Calculated properties

HSE run on HgGa4Bi4Te in R3m finished: atomic volume = 32.7 Å³/atom
GGA-PBEsol run on L21 NbRu2Ga finished: atomic volume = 14.4 Å³/atom
HSE run on YHfRuIr in I4/mmm finished: atomic volume = 18.3 Å³/atom
SevenNet-l3i5 (machine-learned potential) run on ScPt in Cmcm finished: atomic volume = 19.1 Å³/atom; vs experimental value: ScPt (Pm-3m): volume = 17.48 Å³/atom (diffraction)
r²SCAN+D4 run on ordered Al0.25Ga0.75Se in C2 finished: atomic volume = 23.7 Å³/atom
HSE12 run on ZrRhPdAg in Pmmm finished: atomic volume = 16.1 Å³/atom
PET-MAD-S 1.6 (machine-learned potential) run on ordered Na0.5Li0.5TaS2 in P-3m1 finished: atomic volume = 16.7 Å³/atom
TM run on epsilon-TaN in P-62m finished: atomic volume = 11.4 Å³/atom; vs experimental value: volume = 11.34 Å³/atom (diffraction)
GAM run on Ca3AgIn2 in P4/mmm finished: atomic volume = 29.3 Å³/atom
PET-OMat-S (machine-learned potential) run on Ag3CuAl2 in P3m1 finished: atomic volume = 16.4 Å³/atom
SG4 run on AgPd in P4/nmm, SL with (m, n) = (4, 4) finished: atomic volume = 15.5 Å³/atom
r²SCAN run on ordered PbS0.5Se0.25Te0.25 in I-4m2 finished: atomic volume = 29.6 Å³/atom
MS-PBEl run on Sn3PtS7Te in R3m finished: atomic volume = 24.9 Å³/atom
GGA-PBEsol run on GeS2 in Pnnm finished: atomic volume = 20.5 Å³/atom; vs experimental value: GeS2 (I-42d): volume = 22.88 Å³/atom (diffraction)
PET-OMat-S (machine-learned potential) run on NbIrLi in P-62m finished: atomic volume = 15.0 Å³/atom
PET-MAD-S 1.6 (machine-learned potential) run on FrLi3S2 in P-3m1 finished: atomic volume = 33.5 Å³/atom
PET-OMat-S (machine-learned potential) run on ordered Sc0.75In0.25N in Pm-3m, under 1.5 GPa finished: atomic volume = 11.8 Å³/atom
r²SCAN run on ordered RbAuSe0.5Te0.25S0.25 in Imm2, under 2 GPa finished: atomic volume = 30.3 Å³/atom
N12 run on InGa2P3 in P6_3mc finished: atomic volume = 21.5 Å³/atom
GGA-PBEsol run on hexagonal ZnTe in P6_3mc finished: atomic volume = 27.9 Å³/atom; vs experimental value: volume = 27.59 Å³/atom (diffraction)
optB88-vdW run on Ga3PAsBi in Imm2 finished: atomic volume = 25.5 Å³/atom
GGA-PBEsol run on AlB2-type MgB2 finished: atomic volume = 9.5 Å³/atom; vs experimental value: volume = 9.68 Å³/atom (diffraction)
EAM (force field) run on Pt finished: atomic volume = 15.1 Å³/atom; vs experimental value: volume = 15.08 Å³/atom (diffraction)
GGA-PBEsol run on Cs2TiBr6 in Fm-3m finished: atomic volume = 33.3 Å³/atom
r²SCAN+rVV10 run on K4PdP2S8 in P-1 finished: atomic volume = 25.3 Å³/atom
HISS run on In3Ga4SbAs6 in Cm finished: atomic volume = 25.5 Å³/atom
r²SCAN run on In2Ga3AlP6 in P3m1 finished: atomic volume = 22.1 Å³/atom
HSE run on TiMo2N in P4/nmm finished: atomic volume = 12.6 Å³/atom
MS-PBEl run on Sr2CaInN in P4/mmm finished: atomic volume = 28.6 Å³/atom
r²SCAN+D3(BJ) run on La4TeSe3At4 in Cm finished: atomic volume = 40.1 Å³/atom
r²SCAN run on MoCu2Al in Cmmm finished: atomic volume = 13.1 Å³/atom
TPSS run on ZrIn2Si in I4/mmm finished: atomic volume = 20.0 Å³/atom